Mn2RuGa3 [#123]; r²SCAN; volume: 14.2 Å3/atom
Cs2SnHgBr6 [R-3], +1.2% biaxial strain in the (0001) plane; GGA-PBEsol; volume: 36.0 Å3/atom
MnCoNi4 [#25], at 5 GPa; vdW-DF2; volume: 11.6 Å3/atom
RbNaZnO2 [I4mm]; BLYP; volume: 21.7 Å3/atom
ordered PtSSe0.5Te0.5 [#6]; r2SCAN+D3(BJ); volume: 20.2 Å3/atom
Ba2SeH2 [I4/mmm]; BEEF-vdW; volume: 25.1 Å3/atom
BeCu2SiS4 [#121]; PET-OMAD-S (machine-learned potential); volume: 16.3 Å3/atom
ordered CdS0.75Te0.25 [#160]; vdW-DF2; volume: 30.6 Å3/atom
wurtzite cadmium(II) oxide; r²SCAN; volume: 16.2 Å3/atom; vs lab value: CdO (Fm-3m): volume 12.94 Å³/atom (diffraction)
Ni2CuIn [#47]; LDA; volume: 12.4 Å3/atom
Sc5GaN6 [#10]; MACE-MPA-0 (machine-learned potential); volume: 11.2 Å3/atom
V3Au2 [#139]; r2SCAN+SOC; volume: 14.8 Å3/atom
VSiW [#107]; SevenNet-l3i5 (machine-learned potential); volume: 13.9 Å3/atom
SnPb3O6 [R3]; GGA-PBEsol; volume: 18.0 Å3/atom
KYO2 [#194]; PET-OMat-S (machine-learned potential); volume: 16.4 Å3/atom
Po3TeSe8 [#10]; r2SCAN+D3(BJ); volume: 29.0 Å3/atom
LaNi4Al [Cmmm]; HSE; volume: 14.6 Å3/atom
TiMo5 [P4/mmm]; r²SCAN; volume: 15.7 Å3/atom
AgRhF4 [#65]; vdW-DF3-opt1; volume: 14.5 Å3/atom
NaAlSnS4 [I-4]; GGA-PBEsol; volume: 25.2 Å3/atom
SiSe2 [Ibam]; PBEsol+D3(BJ) (remark: doubtful: it relaxed to a cell whose proportions differ from the given one's by over 8%); volume: 24.7 Å3/atom; vs lab value: volume 28.25 Å³/atom (diffraction)
zinc blende ZnSe [#216], at 0.5 GPa; GGA-PBEsol; volume: 22.2 Å3/atom; vs lab value: ZnSe (F-43m) at ambient pressure: volume 22.55 Å³/atom (diffraction)
WCo [#51]; LDA; volume: 12.4 Å3/atom
L12 TaRh3 [#221], -1.2% uniaxial strain along [110]; r2SCAN+SOC; volume: 14.3 Å3/atom; vs lab value: unstrained TaRh3 (Pm-3m): volume 14.38 Å³/atom (diffraction)